Simulation summary

Within HISS, ordered KNa0.5Li0.5ZnSe2 (#21) is found to have a theoretical VBM–CBM gap of 2.91 eV. TaB3 (C2/m) was studied in r2SCAN+rVV10, where its electronic density of states near the Fermi level (within about 0.2 eV) equals 0.156 states/eV per atom. Within PET-OMat-S (machine-learned potential), CdIn2Se4 (#97) is found to have a volume of 27.9 Å^3/atom. ordered In0.25Al0.75As0.25Sb0.75 (#6) was studied in HSE06, where its theoretical VBM–CBM gap equals 0.85 eV. Within DD-r2SCANH, PNO (I212121) is found to have a theoretical VBM–CBM gap of 8.51 eV. ScPdCuGe2 (#119) (-1.2% isotropic strain within the (001) plane) was studied in WC, where its electronic density of states near the Fermi level (within about 0.2 eV) equals 0.367 states/eV per atom, its elastic strain energy equals 2.092 meV per atom and its avg. in-plane stress (+ = tension) equals -1.885 GPa. CuGa3P2S2 (#115) was studied in SG4 (remark: doubtful), where its mean clamped-ion dielectric constant equals 9.916 and its isotropically averaged refractive index n(λ → ∞) equals 3.149. V3S5Se (#156) (at the lattice parameters of Mo3S5Se) was studied in optPBE-vdW, where its magnetic moment per atom equals 0.30 μ_B/atom. Within DD-RSH-CAM, SrAlGaSe4 (#40) is found to have a theoretical VBM–CBM gap of 4.04 eV. Within HISS, TiCu5 (#65) is found to have an electronic density of states near the Fermi level (within about 0.2 eV) of 0.381 states/eV per atom. Within r2SCAN+D3(BJ), ordered BeTe0.25Se0.75 (#38) is found to have an E_form of -0.71 eV/atom. B5P2AsBiSb (P1) was studied in PBEsol, where its E_form equals 0.11 eV/atom. ordered Rb0.5Na0.5MgBi (#99) was studied in SG4, where its wavenumber of the lowest-lying optical phonon at the Brillouin zone centre (negative if imaginary) equals 50.36 cm^-1. Experiment gives SrTiO3 (Pm-3m) a volume of 11.91 Å³/atom (diffraction). Within r2SCAN, SrTiO3 (Imma) is found to have a volume of 11.9 Å^3/atom. Within SOGGA, LuRh3B2 (P6/mmm) is found to have a volume of 12.6 Å^3/atom. AuNi7 (#225) was studied in HSE06 (remark: doubtful), where its volume equals 12.3 Å^3/atom. PbGe5 (#8) was studied in r2SCAN, where its lattice constant a equals 7.209 angstrom, its unit-cell edge length b equals 4.162 angstrom, its lattice constant c equals 10.30 angstrom, its calculated density equals 6.130 g/cm³, its mean nearest-neighbor separation equals 2.501 angstrom and its mean bond length at the Pb site for 4-fold coordination equals 2.665 angstrom. Measurements on InTe (I4/mcm) find a formation enthalpy of -71.2 kJ/mol (298.15 K, direct synthesis in a calorimetric bomb). InTe (#187) was studied in HSE06+D3(BJ) (remark: doubtful: it includes the strain energy of another functional's geometry), where its E_form equals -0.36 eV/atom. NbVFe (Imma) was studied in MACE-MPA-0 (machine-learned potential), where its bulk modulus B_0 equals 176 GPa. Ti2VW (#225) was studied in r2SCAN, where its magnetic moment per atom equals 0.76 μ_B/atom. Within r2SCAN, ordered Na0.5Li0.5CaAs0.5P0.5 (#25) ((1,1) superlattice) is found to have a calculated density of 2.376 g/cm³, a mean nearest-neighbor separation of 2.869 angstrom, a lattice constant a of 4.725 angstrom, a unit-cell edge length b of 4.762 angstrom, a lattice constant c of 6.709 angstrom and a mean bond length at the Na site for 4-fold coordination of 2.937 angstrom. Measurements on unstrained TiSi2 (face-centred orthorhombic, Fddd) find a band gap of 0 eV (a metal, no gap). C54 TiSi2 (Fddd) (-2.4% biaxial strain in the (001) plane) was studied in HSE06, where its theoretical VBM–CBM gap equals 0.00 eV. When Ru (P63/mmc) is measured, the C13 is 167.4 GPa (hexagonal, single crystal, 293 K, ultrasonic), the C33 is 624.2 GPa (hcp, single crystal, 298 K, adiabatic), the C44 is 182.2 GPa (single crystal, 295 K, picosecond acoustics), the Poisson's ratio is 0.25 (hcp, 298 K, annealed), the longitudinal speed of sound is 6530 m/s and the transverse speed of sound is 3740 m/s (hcp). hcp Ru was studied in PBEsol, where its elastic stiffness constant C13 equals 193.1 GPa, its elastic stiffness constant C33 equals 703.1 GPa, its elastic stiffness constant C44 equals 206.2 GPa, its ν_VRH equals 0.245, its longitudinal sound velocity v_l (polycrystalline) equals 7.099 km/s and its transverse wave speed c_T in a polycrystalline solid equals 4.126 km/s. V4C2PS (#187) was studied in HSE06, where its electronic density of states near the Fermi level (within about 0.2 eV) equals 0.401 states/eV per atom.